{"compound": "Mo3TaS6Se2", "space_group": "No. 156", "method": "PBE+D3(BJ)", "volume [Å³/atom]": 18.2}
{"compound": "Mn-Ni-Au compound Mn2Ni3Au3", "space_group": "No. 115", "method": "DFT-PBEsol", "density [g/cm³]": 13.42, "mean distance to the nearest neighbour [Å]": 2.628, "lattice constant a [Å]": 3.773, "lattice constant c [Å]": 7.622, "mean distance from the Ni site to its 12 nearest neighbours [Å]": 2.663}
{"compound": "palladium indium selenide Pd8In2Se", "space_group": "No. 123", "method": "DFT (LDA)", "lattice constant a [Å]": 3.963, "lattice constant c [Å]": 10.88, "density [g/cm³]": 11.28, "mean distance to the nearest neighbour [Å]": 2.648, "shortest distance from In to its first shell of neighbours [Å]": 2.764, "longest distance from In to its first shell of neighbours [Å]": 2.806, "experiment": "a = 4.005, c = 10.952 Å (powder diffraction)"}
{"compound": "Nb4TaVC2N4", "space_group": "No. 8", "method": "DFT-PBEsol", "density of states within about 0.4 eV of the Fermi level [states/eV per atom]": 0.470}
{"compound": "titanium monoaluminide (TiAl)", "space_group": "No. 164", "method": "DFT-PBEsol", "density of states within about 0.2 eV of the Fermi level [states/eV per atom]": 0.746, "mean Fermi velocity [10⁵ m/s]": 3.782, "Drude plasma energy (mean over directions) [eV]": 4.384, "Drude plasma energy (in the basal plane) [eV]": 5.046, "Drude plasma energy (along c) [eV]": 2.598, "resistivity times mean free path, ρλ (mean over directions) [10⁻¹⁶ Ω m²]": 10.98}
{"compound": "TiHfCN", "space_group": "No. 160", "method": "LAK", "remark": "doubtful: it includes the strain energy of another functional's geometry", "formation energy [eV/atom]": -1.43}
{"compound": "MgZnO2", "space_group": "P3m1", "method": "DFT-PBE", "electron effective mass [m_e]": 0.25}
{"compound": "strontium niobium titanium oxide Sr2NbTiO6", "space_group": "No. 123", "method": "DFT-PBEsol", "volume [Å³/atom]": 12.4}
{"compound": "NbCrN2", "space_group": "P3m1", "method": "DFT-PBEsol", "magnetic moment [μB/atom]": 0.36}
{"compound": "ordered AlSb0.75P0.25", "space_group": "No. 215", "method": "DFT-PBEsol", "remark": "without LO-TO splitting", "highest zone-center phonon [cm-1]": 363}
{"compound": "lead zirconium titanium oxide Pb3ZrTi2O9", "space_group": "No. 25", "system": "+1% biaxial strain in the (100) plane", "method": "DFT-PBEsol", "energy relative to the unstrained cell [meV/atom]": 1.178, "mean in-plane stress, positive in tension [GPa]": 1.663}
{"compound": "ordered Mg0.5Cd0.25Zn0.25O", "space_group": "No. 123", "system": "-1.5% biaxial strain in the (001) plane", "method": "DFT-PBEsol", "strain normal to the (001) plane [%]": 1.403}
{"compound": "Al4P2BiSb", "space_group": "No. 25", "method": "DFT-PBEsol", "lowest optical phonon at the zone centre (negative if imaginary) [cm⁻¹]": 43.19}
{"compound": "cesium lithium bismuth chloride Cs2LiBiCl6", "space_group": "No. 123", "method": "DFT-PBEsol", "formation energy [eV/atom]": -1.59}
{"compound": "GeTe", "system": "sheet, -1% biaxial strain in its plane", "method": "PBE+SOC", "ionization potential [eV]": 3.79}
{"compound": "Au-Pb-Ga compound AuPb2Ga2", "space_group": "No. 41", "system": "on the lattice of AuPb2Sn2", "method": "DFT-PBE", "density of states within about 0.2 eV of the Fermi level [states/eV per atom]": 0.511}